Computed values

GdPtBi (F-43m)
functional: r2SCAN+rVV10
atomic volume: 25.2 Å^3/atom

NaPdGe (#121)
functional: DFT (r2SCAN)
atomic volume: 19.9 Å^3/atom

Sr$_{7}$Co$_{2}$O$_{10}$ (#44)
functional: DFT (r2SCAN)
atomic volume: 14.7 Å^3/atom

Ca$_{3}$Mg$_{3}$N$_{4}$ (#6)
functional: r2SCAN+rVV10
atomic volume: 14.0 Å^3/atom

Cs$_{2}$CrSe$_{2}$ (#72)
functional: r2SCAN+rVV10
atomic volume: 35.5 Å^3/atom

Ba$_{4}$Cu$_{3}$MnO$_{8}$ (#131)
functional: r2SCAN+U
atomic volume: 15.4 Å^3/atom

Pb$_{5}$Bi$_{2}$O$_{8}$ (#99)
functional: r2SCAN+rVV10
atomic volume: 19.3 Å^3/atom

W5C4 (R-3m)
functional: DFT (r2SCAN)
atomic volume: 11.1 Å^3/atom

CsRuF$_{3}$ (#123)
functional: hybrid DFT (HSE06)
atomic volume: 18.4 Å^3/atom

YCu2 (Imma)
functional: DFT (r2SCAN)
atomic volume: 17.6 Å^3/atom
experiment: volume = 18.07 Å³/atom (diffraction)

Ba2Rh2Ir2B (Imm2)
functional: DFT (r2SCAN)
atomic volume: 20.2 Å^3/atom

NaBa$_{3}$BiO$_{6}$ (#167)
functional: r2SCANh
atomic volume: 17.2 Å^3/atom